SevenNet-l3i5 (machine-learned potential) gives Rb2AgNiF6 in Fm-3m a volume of 15.7 Å³/atom.
PET-OMat-S (machine-learned potential) predicts that Mn3 Sn1 in P6$_{3}$/mmc has a volume of 13.1 Å³/atom.
PET-OMat-S (machine-learned potential) gives Ti5Ru4Zn in P4/mmm a volume of 14.8 Å³/atom.
SevenNet-0 (machine-learned potential) predicts that Cu5 Sb1 in C2/m has a volume of 13.6 Å³/atom.
DFT (r2SCAN) gives CaAgAuGeS4 in C2 a volume of 23.0 Å³/atom.
SevenNet-0 (machine-learned potential) predicts that Hf2 Mg3 Ni3 Zr1 in Amm2 has a volume of 17.2 Å³/atom.
DFT (PBEsol) gives S6 Sn5 in C2/m a volume of 24.8 Å³/atom.
DFT (r2SCAN) gives Co1 Nb3 Ta5 in Imm2 a volume of 17.1 Å³/atom.
DFT (PBEsol) predicts that Co2 Li1 Si1 in Fm$\bar{3}$m has a volume of 9.9 Å³/atom.
CHGNet 0.3.0 (machine-learned potential) predicts that Pd1 Ta1 in P4/nmm has a volume of 16.8 Å³/atom.
Experimentally, TiPd3 (Pm-3m) has a volume of 13.94 Å³/atom (diffraction). EAM (force field) gives D024 TiPd$_{3}$ a volume of 15.8 Å³/atom.
Experiment gives O3 Pb1 Zr1 (Amm2) a volume of 14.36 Å³/atom (diffraction). hybrid DFT (HSE06) predicts that O3 Pb1 Zr1 in Amm2 has a volume of 14.6 Å³/atom.
DFT (r2SCAN) gives half-Heusler TiNiGe in F-43m a volume of 14.8 Å³/atom.
DFT (r2SCAN) gives S1 Se1 Tl4 in C2/m a volume of 32.6 Å³/atom.
DFT (r2SCAN) predicts that Cd3 Hg1 S2 Se2 in Cm has a volume of 27.3 Å³/atom.
DFT (PBEsol) gives Ge5 Pb2 Si3 in Imm2 a volume of 24.8 Å³/atom.
DFT (PBEsol) predicts that Al6 Hf3 Sc1 Zn2 in R3m has a volume of 16.8 Å³/atom.
DFT (r2SCAN) predicts that Cu2 Hf1 S1 Se2 in P2$_{1}$/m has a volume of 20.1 Å³/atom.
SevenNet-0 (machine-learned potential) gives Al2 Ga1 In1 P3 Sb1 in Amm2 a volume of 24.1 Å³/atom.
MACE-MPA-0 (machine-learned potential) gives Al8 As5 Ga2 P4 Sb1 in C2 a volume of 22.8 Å³/atom.
MACE-MPA-0 (machine-learned potential) predicts that In1 K1 Se1 in Cmcm has a volume of 33.0 Å³/atom.
r2SCAN+rVV10 predicts that VZnPt7 in Imm2 has a volume of 14.7 Å³/atom.
PET-OMat-S (machine-learned potential) predicts that Ta1 W2 in P6$_{3}$/mmc has a volume of 17.6 Å³/atom.
BLYP gives Al1 In1 O2 in I4mm a volume of 16.3 Å³/atom.
DFT (r2SCAN) gives MgTmSn in I4/mmm a volume of 25.8 Å³/atom.
Experiment gives Ir2 La1 Si2 (I4/mmm) a volume of 17.18 Å³/atom (diffraction). DFT (PBEsol) predicts that Ir2 La1 Si2 in Fmmm (remark: doubtful: it relaxed to a cell whose proportions differ from the given one's by over 8%) has a volume of 17.2 Å³/atom.
DFT (r2SCAN) gives Au1 Ba4 P1 S1 Te1 in Pm a volume of 37.5 Å³/atom.
DFT (r2SCAN) predicts that Al6 Ni5 Ru1 in Cmmm has a volume of 12.0 Å³/atom.
PET-OMat-S (machine-learned potential) gives Ti4NbN4 in I4/m a volume of 10.8 Å³/atom.
DFT (r2SCAN) predicts that Hf1 P2 Sb2 Zr3 in P3m1 has a volume of 21.1 Å³/atom.
PET-OMat-S (machine-learned potential) gives Ba2 La1 Rh1 in P4/nmm a volume of 43.2 Å³/atom.
hybrid DFT (HSE06) predicts that Ge4 Hf1 Mn4 Rh4 Zr3 in P$\bar{4}$3m has a volume of 14.5 Å³/atom.